{"compound": "Y4Zr3O12", "space_group": "P-1", "method": "r2SCAN (on a learned potential's structures, which DFT didn't relax again where its forces were small, with any size correction from that potential's own relaxations)", "lowest energy barrier for long-range migration of interstitial Cu [eV]": 0.52}
{"compound": "Ta12W4InSe7", "space_group": "P4mm", "method": "r2SCAN+rVV10", "mass per unit volume [g/cc]": 13.57, "energy relative to competing phases [meV per atom]": 102, "cohesive energy (E_coh) [eV atom⁻¹]": 6.85, "D(E_F) [per eV per atom]": 0.54}
{"compound": "Ag2Hg2SiSe3S2", "space_group": "C2", "method": "DFT-r2SCAN", "mean atomic volume [Å³/atom]": 25.0}
{"compound": "cesium thorium arsenide (CsTh₂As₃)", "space_group": "P3̄m1", "method": "r2SCAN+rVV10", "net spin moment [μB/atom]": 0.00}
{"compound": "Cd1 F1 H1 O1", "space_group": "P2₁2₁2₁", "method": "DFT-r2SCAN", "mass per unit volume [g/cc]": 5.37, "energy relative to competing phases [meV per atom]": -37, "cohesive energy (E_coh) [eV atom⁻¹]": 3.48}
{"compound": "epsilon-Cu₁₅Si₄", "method": "DFT-r2SCAN", "mass per unit volume [g/cc]": 7.97, "energy relative to competing phases [meV per atom]": 2, "cohesive energy (E_coh) [eV atom⁻¹]": 4.14, "D(E_F) [per eV per atom]": 0.20, "experimental value": "density = 7.78 g/cm³ (cubic)"}
{"compound": "H1 N5 Zr4(130) surface", "space_group": "I4", "method": "DFT-r2SCAN", "E_surf [J/m²]": 1.36}
{"compound": "B2 F1 Li6 O6 Rb1", "space_group": "Pnma", "method": "DFT-r2SCAN", "mean atomic volume [Å³/atom]": 10.7, "experimental value": "volume = 10.66 Å³/atom (296 K, diffraction)"}